Simulation summary

NiRhAl (P3m1) | MACE-MPA-0 (machine-learned potential) (remark: without LO-TO splitting) | top zone-centre optical mode: 339 cm-1
CuAu-I ordered InGaAs2 (P-4m2) | DFT (PBEsol) (remark: without LO-TO splitting) | top zone-centre optical mode: 239 cm-1
vacancy-ordered double perovskite Cs2SnCl6 | DFT (PBEsol) (remark: without LO-TO splitting) | top zone-centre optical mode: 292 cm-1; vs experiment: highest zone-centre phonon = 308 cm⁻¹ (vacancy-ordered double perovskite, powder, Raman spectroscopy)
chalcopyrite LiGaTe2, at 0.5 GPa | PET-OMAD-S (machine-learned potential) (remark: without LO-TO splitting) | top zone-centre optical mode: 342 cm-1; vs experiment: LiGaTe2 (I-42d) at ambient pressure: highest zone-centre phonon = 340 cm⁻¹ (Raman and infrared spectra)
diamond cubic Sn, under biaxial strain of +0.5% in the (001) plane | PET-OMAD-S (machine-learned potential) (remark: without LO-TO splitting) | top zone-centre optical mode: 182 cm-1; vs experiment: Sn (alpha (diamond cubic), Fd-3m): highest zone-centre phonon = 196.7 cm⁻¹ (film, 300 K, Raman mapping)
CuRu3 (P-6m2) | DFT (PBEsol) (remark: without LO-TO splitting) | top zone-centre optical mode: 285 cm-1
Ga3NP2 (P3m1) | DFT (PBEsol) (remark: without LO-TO splitting) | top zone-centre optical mode: 570 cm-1
rock-salt LaP (Fm-3m), at 2 GPa | r2SCAN meta-GGA (remark: without LO-TO splitting) | top zone-centre optical mode: 166 cm-1
rock-salt TaC, at 12 GPa | DFT (PBEsol) (remark: without LO-TO splitting) | top zone-centre optical mode: 598 cm-1
HfN (P63/mmc) | DFT (PBEsol) (remark: without LO-TO splitting) | top zone-centre optical mode: 661 cm-1
wurtzite ZnTe | DFT (PBEsol) (remark: without LO-TO splitting) | top zone-centre optical mode: 184 cm-1; vs experiment: ZnTe (F-43m): highest zone-centre phonon = 176.8 cm⁻¹ (inelastic neutron scattering at room temperature)
GaBAs2 (R-3m) | DFT (PBEsol) (remark: without LO-TO splitting) | top zone-centre optical mode: 273 cm-1
MoTaW2 (P4/mmm) | DFT (PBEsol) (remark: without LO-TO splitting) | top zone-centre optical mode: 235 cm-1
TiTaCN (P4/mmm) | DFT (PBEsol) (remark: without LO-TO splitting) | top zone-centre optical mode: 631 cm-1
TiMoCo6 (P-6m2) | SevenNet-l3i5 (machine-learned potential) (remark: without LO-TO splitting) | top zone-centre optical mode: 275 cm-1
B3 AlAs, uniaxial [001] strain of -0.8% | PBE+D3 (remark: without LO-TO splitting) | top zone-centre optical mode: 353 cm-1; vs experiment: unstrained AlAs (zinc blende, F-43m): highest zone-centre phonon = 363 cm⁻¹ (Raman)